Calculated properties

compound & space group & case & method & remark & result & observed \\
\hline
Cr2B & I4/mcm & +2% uniaxial strain along [001] & revTPSS & - & power reflection coefficient at 589 nm 59.27 %; real refractive index (589 nm) 3.605; k (589 nm) 3.768; real refractive index (193 nm) 1.289; k (193 nm) 2.401 & - \\
CrRh2Pb & I4/mmm & - & revTPSS & - & power reflection coefficient at 589 nm 64.84 %; real refractive index (589 nm) 3.934; k (589 nm) 4.518; real refractive index (193 nm) 1.608; k (193 nm) 1.948 & - \\
VZr$_2$Si$_2$ & P4/mbm & - & SCAN+rVV10 & - & power reflection coefficient at 589 nm 50.08 %; real refractive index (589 nm) 3.195; k (589 nm) 2.829; real refractive index (193 nm) 2.321; k (193 nm) 2.378 & - \\
Ti6Al2O & P-3m1 & at 3 GPa & LAK & - & power reflection coefficient at 589 nm 54.02 %; real refractive index (589 nm) 3.130; k (589 nm) 3.190; real refractive index (193 nm) 1.486; k (193 nm) 1.695 & - \\
GaIn$_2$Sc$_9$N$_3$ & P$\bar{3}$m1 & - & r²SCAN & - & power reflection coefficient at 589 nm 45.24 %; real refractive index (589 nm) 3.276; k (589 nm) 2.376; real refractive index (193 nm) 1.204; k (193 nm) 2.055 & - \\
Al$_2$Cd$_5$ & I4/mmm & pressurized to 2.5 GPa & GGA-PBEsol & - & power reflection coefficient at 589 nm 82.12 %; real refractive index (589 nm) 2.301; k (589 nm) 6.370; real refractive index (193 nm) 0.175; k (193 nm) 1.740 & - \\
K2BaPtO4 & I-4m2 & - & GGA-PBEsol & doubtful: two programs disagree under PBEsol & power reflection coefficient at 589 nm 15.35 %; real refractive index (589 nm) 1.382; k (589 nm) 0.926 & - \\
La$_5$As$_4$Bi & I4/mmm & under uniaxial strain of -1% in the [110] direction & GGA-PBEsol & - & power reflection coefficient at 589 nm 35.05 %; real refractive index (589 nm) 3.127; k (589 nm) 1.492; real refractive index (193 nm) 1.298; k (193 nm) 2.288 & - \\
Al$_2$PtHf$_6$ & P$\bar{6}$2m & under uniaxial strain of +1.6% in the [1$\bar{1}$00] direction & rSCAN & - & power reflection coefficient at 589 nm 49.99 %; real refractive index (589 nm) 3.835; k (589 nm) 2.701; real refractive index (193 nm) 1.618; k (193 nm) 1.952 & - \\
AlCu$_2$Rh$_2$Ti$_3$ & Pmm2 & +2.4% equibiaxial strain in (001), other strain components zero & GGA-PBEsol & - & power reflection coefficient at 589 nm 53.59 %; real refractive index (589 nm) 3.153; k (589 nm) 3.151; real refractive index (193 nm) 1.210; k (193 nm) 2.185 & - \\
ZnTi2O4 & Cmcm & on the lattice of ZnAl2O4 & r²SCAN & - & power reflection coefficient at 589 nm 48.75 %; real refractive index (589 nm) 1.423; k (589 nm) 2.288; real refractive index (193 nm) 2.200; k (193 nm) 0.900 & - \\
FeAg3F7 & Cmmm & - & r²SCAN & - & power reflection coefficient at 589 nm 10.04 %; real refractive index (589 nm) 1.359; k (589 nm) 0.691; real refractive index (193 nm) 1.636; k (193 nm) 0.478 & - \\
PdPt$_2$Ta & Pmmn & - & r²SCAN & - & power reflection coefficient at 589 nm 53.90 %; real refractive index (589 nm) 4.458; k (589 nm) 2.982; real refractive index (193 nm) 1.252; k (193 nm) 2.270 & - \\
Cd$_3$N$_2$ & P$\bar{3}$m1 & - & GGA-PBEsol & - & power reflection coefficient at 589 nm 40.59 %; real refractive index (589 nm) 3.835; k (589 nm) 1.563; real refractive index (193 nm) 2.092; k (193 nm) 1.565 & - \\
rhombohedral graphite (C) & R-3m & -1% uniaxial strain along [0001] & r2SCAN+rVV10 & - & power reflection coefficient at 589 nm 27.55 %; real refractive index (589 nm) 2.538; k (589 nm) 1.222; real refractive index (193 nm) 0.835; k (193 nm) 0.641 & unstrained C (diamond, Fd-3m): refractive index = 2.41 (red light) \\
GaCdTiMg & Pmmm & (010) plane strained biaxially by -1% & vdW-DF2 & - & power reflection coefficient at 589 nm 52.26 %; real refractive index (589 nm) 3.875; k (589 nm) 2.950; real refractive index (193 nm) 0.395; k (193 nm) 2.144 & - \\
VNbGe2 & P-6m2 & at 5 GPa & v2-sregTM & - & power reflection coefficient at 589 nm 46.05 %; real refractive index (589 nm) 3.274; k (589 nm) 2.450; real refractive index (193 nm) 2.392; k (193 nm) 2.621 & - \\
ordered Cs$_2$SrCl$_2$I$_{0.5}$Br$_{1.5}$ & Amm2 & - & r²SCAN & doubtful & power reflection coefficient at 589 nm 6.548 %; real refractive index (589 nm) 1.688; k (589 nm) 0.000; k (193 nm) 0.595 & - \\
HfBi$_2$CaO$_6$ & R3 & pressurized to 8 GPa & HSE06+BSE & - & power reflection coefficient at 589 nm 19.23 %; real refractive index (589 nm) 2.562 & - \\
Cu$_3$RhTiHf & P4mm & - & r²SCAN & - & power reflection coefficient at 589 nm 50.02 %; real refractive index (589 nm) 4.117; k (589 nm) 2.602; real refractive index (193 nm) 1.473; k (193 nm) 2.360 & - \\
Ir8Ni & I4/mmm & - & r²SCAN & - & power reflection coefficient at 589 nm 75.56 %; real refractive index (589 nm) 2.993; real refractive index (193 nm) 0.896 & - \\
calcite-type GaBO$_3$ & - & - & HSE06+BSE & - & power reflection coefficient at 589 nm 9.384 %; real refractive index (589 nm) 1.883 & - \\
PtO2 & Pa-3 & - & r²SCAN & - & power reflection coefficient at 589 nm 31.02 %; real refractive index (589 nm) 3.340; real refractive index (193 nm) 1.427 & - \\
matlockite-type BiOBr & - & -4.5% equibiaxial strain in (001), other strain components zero & G0W0+BSE & - & power reflection coefficient at 589 nm 21.04 %; real refractive index (589 nm) 2.695 & BiOBr (layered BiOBr, P4/nmm): refractive index = 2.2 (nanostructure, at 1550 nm, in the basal plane, spectral ellipsometry) \\
Zr$_2$GePTe$_2$ & P$\bar{4}$m2 & cell parameters taken from Zr$_2$GeAsTe$_2$ & rev-vdW-DF2 & - & power reflection coefficient at 589 nm 51.79 %; real refractive index (589 nm) 4.098; k (589 nm) 2.831; real refractive index (193 nm) 1.290; k (193 nm) 2.412 & - \\
ZrAu$_4$S$_4$ & I$\bar{4}$2m & - & HSE & - & power reflection coefficient at 589 nm 28.02 %; real refractive index (589 nm) 3.195; k (589 nm) 0.394; real refractive index (193 nm) 2.111; k (193 nm) 1.055 & - \\
PdFeSb & P4/nmm & - & r²SCAN & doubtful: two programs disagree under PBEsol & power reflection coefficient at 589 nm 53.49 %; real refractive index (589 nm) 2.564; k (589 nm) 3.058 & - \\
NbAs & Pnma & - & MGGAC & - & power reflection coefficient at 589 nm 47.59 %; real refractive index (589 nm) 3.611; k (589 nm) 2.510; real refractive index (193 nm) 2.266; k (193 nm) 2.333 & - \\
1T-TiSe$_2$ & P$\bar{3}$m1 & under uniaxial strain of +1.5% in the [1$\bar{1}$00] direction & DFT-LDA & - & power reflection coefficient at 589 nm 30.29 %; real refractive index (589 nm) 2.265; k (589 nm) 1.528; real refractive index (193 nm) 0.999; k (193 nm) 1.381 & unstrained TiSe2 (P-3m1): refractive index = 5.92 \\
MoGeO$_2$ & P3m1 & cell parameters taken from MoSnO$_2$ & rev-vdW-DF2 & - & power reflection coefficient at 589 nm 73.27 %; real refractive index (589 nm) 1.225; k (589 nm) 3.657; real refractive index (193 nm) 2.386; k (193 nm) 1.425 & - \\
Al$_2$GaCo$_3$ & P4/mmm & - & r²SCAN & - & power reflection coefficient at 589 nm 48.88 %; real refractive index (589 nm) 2.684; k (589 nm) 2.725; real refractive index (193 nm) 2.644; k (193 nm) 2.208 & - \\
Tl$_2$PtF$_6$ & P$\bar{3}$m1 & under uniaxial strain of +3% in the [1$\bar{1}$00] direction & GGA-PBEsol & - & power reflection coefficient at 589 nm 13.68 %; real refractive index (589 nm) 2.174; k (589 nm) 0.003; real refractive index (193 nm) 2.695 & - \\